Calculated properties

tetragonal F₂Xe (I4/mmm), at 8 gigapascals by MACE-MPA-0+D3(BJ) (machine-learned potential) → atomic volume 17.3 Å^3/atom
monoclinic Co₃Ge₃PdSi (Cm) by MACE-MPA-0 (machine-learned potential) → atomic volume 13.8 Å^3/atom
Y5SeP4 (R-3m) by DFT-PBEsol → atomic volume 22.2 Å^3/atom
Tl2O (R-3m), +0.75% uniaxial strain along [11-20] by PET-MAD-S 1.6+D3(BJ) (machine-learned potential) → atomic volume 23.0 Å^3/atom; vs experimental value: unstrained Tl2O (R-3m): volume = 22.51 Å³/atom (diffraction)
orthorhombic Ga₃TiV₂ (Cmmm) by DFT-r2SCAN → atomic volume 14.3 Å^3/atom
trigonal As₂Au₂BaCa (P3̄m1) by DFT-PBEsol → atomic volume 24.2 Å^3/atom
rhombohedral Cu₆Ge (R3̄m) by SG4 → atomic volume 11.9 Å^3/atom
NaGe6 (Cmcm) by HISS → atomic volume 21.9 Å^3/atom